GGA-PBEsol predicts that CaLaPdGa in F-43m (remark: without LO-TO splitting) has a highest-frequency Γ mode without LO–TO splitting of 179 1/cm.
AM05 gives InMg in P4/mmm, tetragonal (remark: without LO-TO splitting) a highest-frequency Γ mode without LO–TO splitting of 210 1/cm.
PET-OMAD-S (machine-learned potential) gives KSnH in Ama2, orthorhombic (-3% (001) biaxial strain, out-of-plane dimension fixed) (remark: without LO-TO splitting) a highest-frequency Γ mode without LO–TO splitting of 1462 1/cm.
HSE gives rock-salt indium arsenide in Fm-3m, cubic (biaxial ε∥ = -2%, (001) plane) (remark: without LO-TO splitting) a highest-frequency Γ mode without LO–TO splitting of 143 1/cm. When unstrained InAs (F-43m) is measured, the highest zone-centre phonon is 215 cm⁻¹ (polycrystal, far-infrared reflectivity).
GGA-PBEsol predicts that MgGe2HgTe4 in P2/m (on the lattice of MgSn2HgTe4) (remark: without LO-TO splitting) has a highest-frequency Γ mode without LO–TO splitting of 175 1/cm.
GGA-PBEsol gives ordered Mg0.5Cd0.25Zn0.25Te in Amm2, orthorhombic (remark: without LO-TO splitting) a highest-frequency Γ mode without LO–TO splitting of 264 1/cm.
GGA-PBEsol predicts that Pt2Au in I4/mmm, tetragonal (remark: without LO-TO splitting) has a highest-frequency Γ mode without LO–TO splitting of 164 1/cm.
GGA-PBEsol gives FeCo2Al4 in I4/mmm, tetragonal (remark: without LO-TO splitting) a highest-frequency Γ mode without LO–TO splitting of 422 1/cm.